We ran HSE06@PBE on an orthorhombic SnSi2Ge3(010) slab [Imm2] (H-terminated 6.1 Å slab) and found that its calculated band gap is 1.57 eV. When the (11-20) surface of K2CdZnBi2 [P-6m2] (9.6 Å film) is calculated with DFT-HSE06, the calculated band gap is 1.15 eV. When a 2D sheet of BiSbS3 is calculated with LAK, the calculated band gap is 1.22 eV. We ran DFT (LDA) on a rhombohedral SnGe3(11-20) slab [R3m] (H-terminated 8.5 Å slab) and found that its calculated band gap is 0.77 eV. When the (010) surface of HfZrO4 [P21/m] (5.4 Å film) is calculated with HSE06@PBE, the calculated band gap is 5.00 eV. When a trigonal InGaAlAs3(11-20) slab [P3m1] (film 8.2 angstroms in thickness) is calculated with HSE06@PBE, the calculated band gap is 1.78 eV. We ran DFT-HSE06 on an ilmenite NaSbO3(11-20) slab (film 8.0 angstroms in thickness) and found that its calculated band gap is 3.63 eV. In experiments on bulk NaSbO3 (ilmenite, R-3), the band gap is 3.6 eV. When In2AlSb2As [P3m1] is calculated with DFT (LDA), the calculated band gap is 0.00 eV. We ran DFT-r2SCAN on orthorhombic Pt10AuAlP2 [Pmmm] and found that its calculated band gap is 0.00 eV. We ran DFT (LDA) on rhombohedral Mg2NiZnSn2 [R3m] and found that its calculated band gap is 0.00 eV. We ran vdW-DF-cx on a thin (110)-oriented layer of KHg2 (thickness ≈ 11 Å) and found that its calculated band gap is 0.00 eV. We ran rSCAN on a monoclinic Ga2AsP(010) slab [Cm] (film 17.6 angstroms in thickness) and found that its calculated band gap is 1.45 eV. In experiments on bulk Ga2AsP (alloy, F-43m), the band gap is 2.0 eV (300 K). When monoclinic CoC2N2S2 [C2/m] is calculated with r2SCANh (remark: doubtful: the step to a band edge, which was taken from another method's bands, may not hold here), the calculated band gap is 1.11 eV. When it is measured, the band gap is 3.2 eV (powder, diffuse reflectance). When a cubic Li(001) slab [Fm-3m] (film 12.9 angstroms in thickness) is calculated with DFT-r2SCAN, the calculated band gap is 0.00 eV. When bulk Li (phase not stated) is measured, the band gap is 0 eV (a metal, no gap). When the (11-20) surface of Be [P63/mmc] (3.4 Å film) is calculated with DFT-PBE, the calculated band gap is 0.00 eV. In the lab, bulk Be (P63/mmc) shows a band gap of 0 eV (a metal, no gap). We ran DFT-PBEsol on orthorhombic ZrScBC2 [Cmcm] and found that its calculated band gap is 0.00 eV. When a sheet of Al2In3GaTe2Se4 is calculated with HSE06@PBE, the calculated band gap is 2.07 eV. When Na2HF [P4/mmm] is calculated with HSE06@PBE, the calculated band gap is 4.75 eV. We ran r2SCAN+D4 on a bcc In(001) slab (film 7.4 angstroms in thickness) and found that its calculated band gap is 0.00 eV. Experimentally, bulk In (phase not stated) has a band gap of 0 eV (a metal, no gap). When beta-Ga2O3 is calculated with HSE06@PBE, the calculated band gap is 3.68 eV. When it is measured, the band gap is 4.8 eV (approximate). When monoclinic InSe [Cm] is calculated with DFT (LDA) (remark: doubtful: the gap is so narrow that the bands may be crossed or inverted), the calculated band gap is 0.09 eV. In the lab, InSe (hexagonal) shows a band gap of 1.32 eV (30 K). When cubic K3Na [Fm-3m] is calculated with DFT-PBE, the calculated band gap is 0.00 eV. When galena (PbS) [Fm-3m] is calculated with DFT-HSE06, the calculated band gap is 0.77 eV. As measured, it has a band gap of 0.41 eV (powder, diffuse reflectance). When a zinc-blende SiGe(110) slab (H-terminated 7.9 Å slab) is calculated with DFT-r2SCAN, the calculated band gap is 1.51 eV. As measured, Si0.5Ge0.5 (alloy, amorphous) has an optical gap of 1.45 eV (film, hydrogenated a-Si,Ge:H, about 50 at.% Ge, glow discharge, Tauc plot).